Calculated properties

- LaNi₂P₂ in I4/mmm: r²SCAN calculated band gap 0.00 eV; vs observed: band gap = 0 eV (a metal, no gap)
- CuGa₂LiTe₄ in I-4: r²SCAN+rVV10 static permittivity that screens a point charge 10.9